copper bismuth hydride CuBiH4 (R-3m); PBE; DOS near E_F (about ±0.2 eV): 0.261 states/eV per atom
NbMo3 (Pm-3n); AM05; average volume per atom: 16 Å3/atom
CoAl (R-3m), -1% biaxial strain in the (0001) plane; LDA; calculated energy gap: 0.0 eV [measured: unstrained CoAl (Pm-3m): band gap 0 eV (metallic, no gap)]
In2PAs (R-3m); PBEsol; ΔH_f: 0.0 eV/atom
ordered In0.5GaAl0.5S3 (Cm); LAK; calculated energy gap: 2.0 eV
ordered In0.5Ga0.5P0.625As0.375 (P1); PET-MAD-S 1.6 (machine-learned potential); incompressibility: 66 GPa
CeOS (F-43m); HSE06; calculated E_g^dir: 2.532 eV
HfZr2TiSe8 (I-42m); r2SCAN (remark: without LO-TO splitting); highest optical phonon frequency at Γ: 294 cm^-1
ordered Ge0.5Sn2.5N4 (Pm); SevenNet-0 (machine-learned potential); incompressibility: 100 GPa
Al2Ge2O5 (P-3m1); rev-vdW-DF2; density ρ: 4.625 g/cc; average nearest-neighbor distance: 2.067 angstrom; a-axis length: 2.983 angstrom; lattice constant c: 13.01 angstrom; average nearest-neighbor distance at the 3-coordinate Al site: 1.840 angstrom
Br2CsISn (Amm2), under uniaxial strain of +1% in the [001] direction; PBEsol; distance from Cs to its farthest first-shell neighbor: 4.233 angstrom; average transverse strain: -0.335 %
wurtzite InN (P63mc); r2SCAN (remark: without LO-TO splitting); highest optical phonon frequency at Γ: 574 cm^-1 [measured: InN (F-43m): highest zone-centre phonon 457 cm⁻¹ (film, Raman scattering)]